DFT-r2SCAN run on ε1-Cu3Ge (space group Pmmn) finished: lattice constant a = 4.177 Å, lattice constant b = 5.243 Å, c = 4.522 Å, density ρ = 8.830 g/cc, ⟨dNN⟩ = 2.569 Å, shortest bond length from Ge to its first coordination sphere = 2.566 Å; vs experimental value: a = 4.2 Å (on the paper's own axes)
DFT-PBEsol run on tetragonal Sc3Ni2Zn (space group P4/mmm) finished: lattice constant a = 3.181 Å, c = 9.564 Å, density ρ = 5.451 g/cc, ⟨dNN⟩ = 2.728 Å
DFT-r2SCAN run on tetragonal MgCdZn2S4 (space group I-42m) finished: lattice constant a = 5.550 Å, c = 11.26 Å, density ρ = 3.788 g/cc, ⟨dNN⟩ = 2.385 Å, shortest bond length from Zn to its first coordination sphere = 2.354 Å, longest Zn–neighbour distance in the first coordination sphere = 2.354 Å
DFT-r2SCAN run on CuAu-ordered GaAlN2, under 5 GPa pressure finished: lattice constant a = 3.117 Å, c = 4.389 Å, density ρ = 4.858 g/cc, ⟨dNN⟩ = 1.891 Å, shortest bond length from N to its first coordination sphere = 1.877 Å, longest N–neighbour distance in the first coordination sphere = 1.936 Å
DFT-r2SCAN run on Al2TeSe4 (space group I4/m), at 1.5 GPa finished: lattice constant a = 7.479 Å, c = 6.322 Å, density ρ = 4.672 g/cc, ⟨dNN⟩ = 2.463 Å, shortest bond length from Te to its first coordination sphere = 2.826 Å, longest Te–neighbour distance in the first coordination sphere = 2.826 Å
DFT-HSE06 run on tetragonal Cu2HgSiSe4 (space group I-42m), ε_biax = -3% in the (001) plane finished: lattice constant a = 5.579 Å, c = 11.45 Å, density ρ = 6.262 g/cc, ⟨dNN⟩ = 2.366 Å, shortest bond length from Se to its first coordination sphere = 2.289 Å, longest Se–neighbour distance in the first coordination sphere = 2.640 Å; vs experimental value: unstrained Cu2HgSiSe4 (wurtz-stannite, Pmn21): density = 6.248 g/cm³ (300 K, X-ray)
DFT-r2SCAN run on orthorhombic BaSr2CaSe4 (space group Cmmm) finished: lattice constant a = 8.896 Å, lattice constant b = 12.57 Å, c = 4.439 Å, density ρ = 4.473 g/cc, ⟨dNN⟩ = 3.087 Å, shortest bond length from Sr to its first coordination sphere = 3.144 Å
DFT-PBEsol run on InAu2AsSe4 (space group P1) finished: lattice constant a = 5.499 Å, lattice constant b = 6.477 Å, c = 6.827 Å, density ρ = 7.128 g/cc, ⟨dNN⟩ = 2.453 Å